Simulation summary

Task: estimate the r2SCAN+D3 result for BGO (Bi4Ge3O12) (remark: of the electrons alone, at long wavelengths).
Answer: optical index n 2.06 and double refraction 0.000
Experiment gives it a refractive index of 2.15 (quoted scintillator value).